When Pb2HgSTe2 (Imm2) is calculated with LDA, the E_f is -0.28 eV per atom.

We ran r2SCAN+rVV10 on GeSi11C2 (R3m) (-0.8% uniaxial strain along [0001]) and found that its density of electronic states g(E) within roughly 0.4 eV on either side of the Fermi level is 0.079 states/eV per atom, its E(ε) − E(0) is 0.822 meV per atom and its uniaxial stress (tension positive) is -1.952 GPa.

When tetragonal AgCu2Zn3 (P4/mmm) is calculated with r2SCAN+SOC, the atomic volume is 13.5 Å^3/atom.

When tetragonal strontium carbide (under biaxial strain of -4.5% in the (001) plane) is calculated with MACE-MPA-0+D3(BJ) (machine-learned potential), the E(ε) − E(0) is 44.63 meV per atom and the average of the two in-plane principal stresses (tension taken as positive) is -9.614 GPa.

We ran r²SCAN on tetragonal AgAlCd2Te4 (I-42m) (at a pressure of 1.5 GPa) and found that its unit cell dimension a is 6.401 Å, its cell parameter along the c axis is 12.46 Å, its crystallographic density Dx is 5.660 g cm⁻³, its nearest-neighbor distance averaged over all atoms is 2.681 Å, its minimum first-shell distance around Te is 2.612 Å and its maximum first-shell bond length around tellurium is 2.803 Å.

We ran optB86b-vdW on tetragonal GeHf2Nb2Si (P4mm) and found that its density of electronic states g(E) within roughly 0.2 eV on either side of the Fermi level is 0.692 states/eV per atom.

We ran PET-OMat-S (machine-learned potential) on tetragonal Fe2PdPt5 (I4/mmm) (remark: not the ground state; without LO-TO splitting) and found that its highest-frequency Γ mode without LO–TO splitting is 219 cm⁻¹.

When Nb3Pt4 (I4/mmm) is calculated with LAK (remark: doubtful: it includes the strain energy of another functional's geometry), the E_f is -0.66 eV per atom.

We ran PBEsol on tetragonal AgBeNaSe4Si (I-4) ([110] axis strained by -2.4%, remaining dimensions unchanged) and found that its E(ε) − E(0) is 2.979 meV per atom and its uniaxial stress (tension positive) is -1.789 GPa.

We ran r2SCAN+D4 on rhombohedral AsBeK2PRb2 (R3m) (under uniaxial strain of -3% in the [11-20] direction) (remark: without LO-TO splitting) and found that its highest-frequency Γ mode without LO–TO splitting is 844 cm⁻¹.

Measurements on MnPt3 (Pm-3m) find an ordered moment of 3.72 μB (for Mn, Mn site, incompletely ordered alloy, polarized neutron diffraction). When Cu3Au-type MnPt3 is calculated with r²SCAN, the density of electronic states g(E) within roughly 0.2 eV on either side of the Fermi level is 0.698 states/eV per atom, the average Fermi velocity is 4.640 10⁵ m/s, the spin polarization near the Fermi level is 21.11 % and the maximum local spin moment is 4.128 Bohr magnetons.

We ran PET-OMat-S (machine-learned potential) on tetragonal FeLa3Sb (P4mm) (remark: without LO-TO splitting) and found that its highest-frequency Γ mode without LO–TO splitting is 159 cm⁻¹.

When rhombohedral CsBrCl2 (cesium dichlorobromide) (R-3m) is calculated with RPA@r2SCAN (remark: doubtful: it includes the strain energy of another functional's geometry), the E_f is -1.30 eV per atom.

When InGa2As3 (Imm2) is calculated with r²SCAN, the E_f is -0.42 eV per atom.

When ZrTiVS6 (P3m1) is calculated with r²SCAN, the net spin moment is 0.11 Bohr magnetons per atom.

We ran HSE06 on Mg2CdZnO4 (P4mm) (-4.5% biaxial strain in the (001) plane, other dimensions held) and found that its calculated minimum direct band gap is 3.880 eV.

We ran PBEsol on Mn5Fe (P-62m) (+1.12% shear strain between [11-20] and [1-100]) and found that its density of electronic states g(E) within roughly 0.2 eV on either side of the Fermi level is 1.236 states/eV per atom, its E(ε) − E(0) is 0.598 meV per atom and its shear stress τ is 1.612 GPa.

We ran r²SCAN on BiSbIn2O6 (Pmn21) (+1% uniaxial strain along [001]) and found that its E(ε) − E(0) is 0.576 meV per atom and its uniaxial stress (tension positive) is 1.376 GPa.

We ran PBEsol on orthorhombic RuTa3 (Immm) and found that its density of electronic states g(E) within roughly 0.2 eV on either side of the Fermi level is 0.540 states/eV per atom, its average Fermi velocity is 5.122 10⁵ m/s, its polarization-averaged intraband plasma energy is 5.442 eV and its ⟨ρλ⟩ (orientational average) is 10.63 10⁻¹⁶ Ω m².

Experiment gives Ag2Te (P21/c) a band gap of 0.05 eV. When orthorhombic Ag2Te (silver telluride) (P212121) is calculated with B3LYP, the calculated band-gap energy is 0.78 eV.

When rhombohedral Cl6Li2Ti (R-3) is calculated with rev-vdW-DF2, the single-crystal elastic constant C33 is 29.10 GPa, the single-crystal elastic constant C44 is 6.90 GPa and the Poisson's ratio (Voigt–Reuss–Hill average) is 0.245.

We ran optB88-vdW on tetragonal In2Pd (I4/mcm) (under biaxial strain of -0.8% in the (100) plane) and found that its density of electronic states g(E) within roughly 0.2 eV on either side of the Fermi level is 0.381 states/eV per atom.

When trigonal CaLa2Te3 (P-3m1) (applied [0001]–[1-100] shear of +1.8%) is calculated with OFR2, the density of electronic states g(E) within roughly 0.2 eV on either side of the Fermi level is 0.466 states/eV per atom, the E(ε) − E(0) is 1.450 meV per atom and the shear stress τ is 0.812 GPa.

In experiments on ZnS (P63mc), the volume is 19.81 Å³/atom (diffraction). We ran r²SCAN on wurtzite ZnS (P63mc) and found that its atomic volume is 19.5 Å^3/atom.